According to GGA-PBEsol, ordered Al0.5Ga1.5O3 (R3) (fixed Sc3AlO6 cell) has a conduction-band effective mass of 0.20 mₑ.
According to PBE+U, EuPdRhGe2 (P4/nmm) has a mean atomic volume of 19.4 Å³/atom.
At the GGA-PBE level, NaBiTe2 (R-3m) shows a mean atomic volume of 33.7 Å³/atom.
According to GGA-PBEsol, MnFePd6 (P4/mmm) has a DOS near EF (about ±0.2 eV) of 0.760 states/eV per atom, a spin polarisation in the vicinity of the Fermi level of -10.75 % and a largest on-site spin moment of 3.844 μB.
At the PET-OMat-S (machine-learned potential) level, Ni7Al2Ga2 (P-6m2) shows a mean atomic volume of 12.4 Å³/atom.
At the PBE+D3(BJ) level, LiGaCl4 (C2/m) shows a unit-cell edge length a of 11.86 Å, a cell parameter along the b axis of 3.555 Å, a cell length c of 6.117 Å, a density of 2.871 g/cm³, a mean distance to the closest neighbouring atom of 2.382 Å and a lattice angle β of the conventional cell of 101.5 deg.
According to PET-MAD-S 1.6 (machine-learned potential), CdSiSb2 (P3m1) has a heat of formation of 0.13 eV/atom.
According to rVV10, In2ScAl2N5 (R3m) has a conduction-band effective mass of 0.18 mₑ.
According to r²SCAN, Ba2YCu3O8 (P4/mmm) (biaxially strained by -3% in the (001) plane) has an ε⊥ (normal to the (001) plane) of 2.397 %.
According to GGA-PBE, ordered Ge0.5SiSn0.5C (P3m1) has a DOS near EF (about ±0.2 eV) of 0.128 states/eV per atom.
According to GGA-PBE, full-Heusler Ni2MnSn (under biaxial strain of -2.25% in the (111) plane, other dimensions fixed) has a net magnetic moment μ of 1.00 Bohr magnetons per atom. Experiment gives unstrained Ni2MnSn (Fm-3m) a saturation moment per atom of 1.002 μB (low-temperature magnetization).
At the GGA-PBE level, Ge3Si3N8 (Pm) (+1% uniaxial strain along [001]) shows a mean atomic volume of 11.7 Å³/atom.
According to GGA-PBE, HfN (P63/mmc) (under uniaxial strain of -1.6% in the [0001] direction) has a unit-cell edge length a of 3.159 Å, a cell length c of 5.352 Å, a density of 13.82 g/cm³, a mean distance to the closest neighbouring atom of 2.262 Å, a minimum first-shell coordination distance d_min of Hf of 2.262 Å and a distance from hafnium to the furthest atom in its first coordination sphere of 2.262 Å. In experiments on unstrained HfN (Fm-3m), the density is 14 g/cm³ (theoretical density).
At the GGA-PBEsol level, PbCdSeTe (R3m) (under uniaxial strain of +1.6% in the [0001] direction, other dimensions fixed) shows a wavenumber of the lowest-lying optical phonon at the Brillouin zone centre (negative if imaginary) of 51.57 cm^-1.
At the MACE-MPA-0 (machine-learned potential) level, Ge5Si (P3m1) (+0.75% biaxial strain in the (11-20) plane) shows a mean atomic volume of 23.0 Å³/atom.
According to MACE-MPA-0 (machine-learned potential), Pt3P2Se2 (I213) has a mean atomic volume of 22.9 Å³/atom.